We ran r2SCAN on Mg$_3$PdO$_2$(BO$_3$)$_2$ in C2/m, No. 12 and found that its static k value is 9.1. We ran r2SCAN on LaCrO4(OH) in P21/c and found that its static k value is 12.5. We ran r²SCAN+U and HSE06 on Sr$_2$FeAl$_3$O$_8$ in P2$_1$, No. 4 and found that its static k value is 8.9. We ran r²SCAN and r²SCAN+rVV10 on Cd2TeSe in I-42d and found that its static k value is 10.3. We ran r2SCAN on YSi$_3$N$_5$ in P2$_1$2$_1$2$_1$, No. 19 and found that its static k value is 14.8. We ran PBEsol+U on Li$_2$EuSiO$_4$ in P3$_1$21, No. 152 and found that its static k value is 9.0. We ran r2SCAN on Pb$_2$TeO$_5$ in C2/c, No. 15 and found that its static k value is 26.3. We ran r2SCAN on layered perovskite Li$_2$SrTa$_2$O$_7$ in Cmcm, No. 63 and found that its static k value is 48.3. Experiment gives it a static permittivity of 24.2 (powder, microwave dielectric measurement). When Mn$_2$O(PO$_4$) in Pnma, No. 62 is calculated with r²SCAN+U and HSE06, the static k value is 9.7. We ran r²SCAN+rVV10 and PBEsol+U on NiPSe$_3$ in C2/m, No. 12 and found that its static k value is 11.8. When AgAsO$_3$ in C2/m, No. 12 is calculated with r2SCAN, the static k value is 10.7. We ran r2SCAN on MoSBr in F$\bar{4}$3m, No. 216 and found that its static k value is 8.2.